Calculated properties

Task: estimate the PBEsol result for Ca2OF2 (Cmmm).
Answer: atomic volume 14.4 Å³ per atom

Q: What does PBE give for the hafnium zirconium nitride HfZrN₂ (Pmmn) (+2% biaxial strain in the (001) plane)?
A: The atomic volume is 12.3 Å³ per atom.

Task: estimate the SevenNet-l3i5+D3(BJ) (machine-learned potential) result for ZnSn3O4 (I4mm) (-2% uniaxial strain along [001]).
Answer: atomic volume 17.0 Å³ per atom

Task: estimate the PBEsol result for zinc-blende gallium monoarsenide (F4̄3m).
Answer: atomic volume 22.7 Å³ per atom
When it is measured, the volume is 22.59 Å³/atom (diffraction).

Task: estimate the PBEsol result for beta-Fe2PO5 (I41/amd) (at 2.5 GPa).
Answer: atomic volume 10.9 Å³ per atom
When Fe2PO5 (I41/amd) at ambient pressure is measured, the volume is 11.08 Å³/atom (293 K, diffraction).

Q: What does PBE give for MoW2S9 (Cmmm) (at 3 GPa)?
A: The atomic volume is 27.1 Å³ per atom.

Task: estimate the PBEsol result for CsCuMoS4 (F-43m).
Answer: atomic volume 36.9 Å³ per atom

Task: estimate the PBE+U result for V2Mn2O3F9 (P1).
Answer: atomic volume 13.6 Å³ per atom

Q: What does PBEsol give for PbSnS2 (Pmm2)?
A: The atomic volume is 24.9 Å³ per atom.

Q: What does MACE-MPA-0 (machine-learned potential) give for MgPb₄SSe₄ (I4mm)?
A: The atomic volume is 28.2 Å³ per atom.

Task: estimate the PET-OMat-S (machine-learned potential) result for the titanium tungsten niobium carbide TiW₂NbC₄ (Pmm2) (at 5 GPa).
Answer: atomic volume 10.7 Å³ per atom

Q: What does r2SCAN give for Sr2SO (P4/mmm)?
A: The atomic volume is 23.1 Å³ per atom.

Task: estimate the MACE-MPA-0 (machine-learned potential) result for the calcium lanthanum ruthenium oxide CaLaRu₂O₆ (Fm3̄m).
Answer: atomic volume 12.5 Å³ per atom

Task: estimate the PBE result for the barium strontium zirconium oxide BaSrZr₂O₆ (Amm2) (+2.4% biaxial strain in the (100) plane).
Answer: atomic volume 15.4 Å³ per atom

Task: estimate the PBEsol result for alpha-cristobalite germanium oxide (P4₁2₁2) (remark: doubtful).
Answer: atomic volume 14.9 Å³ per atom
As measured, GeO2 (P42/mnm) has a volume of 9.26 Å³/atom (diffraction).

Task: estimate the PBEsol result for Cu3Au-type Ni₃Pt.
Answer: atomic volume 11.7 Å³ per atom

Task: estimate the PET-MAD-S 1.6 (machine-learned potential) result for Ge₅SiN₈ (F4̄3m) (+0.5% uniaxial strain along [001]).
Answer: atomic volume 9.6 Å³ per atom

Task: estimate the PET-MAD-S 1.6 (machine-learned potential) result for intermetallic HfIn (Pnma).
Answer: atomic volume 21.9 Å³ per atom

Task: estimate the RPBE result for rock-salt lanthanum monophosphide (Fm3̄m) (+2.4% biaxial strain in the (001) plane).
Answer: atomic volume 29.6 Å³ per atom
In the lab, unstrained LaP (Fm-3m) shows a volume of 27.34 Å³/atom (diffraction).

Q: What does rev-vdW-DF2 give for HfP (P63/mmc)?
A: The atomic volume is 18.3 Å³ per atom.

Q: What does SevenNet-0 (machine-learned potential) give for VWCN (R3m)?
A: The atomic volume is 9.8 Å³ per atom.

Q: What does PET-MAD-S 1.6 (machine-learned potential) give for Sn₅C₄Ge (R3m)?
A: The atomic volume is 18.1 Å³ per atom.

Task: estimate the PBEsol result for GeHfO₄ (F4̄3m).
Answer: atomic volume 25.7 Å³ per atom
Measurements on GeHfO4 (I41/a) find a volume of 10.34 Å³/atom (diffraction).

Task: estimate the rigid-ion Morse (force field) result for zinc tin trioxide (Cm).
Answer: atomic volume 11.9 Å³ per atom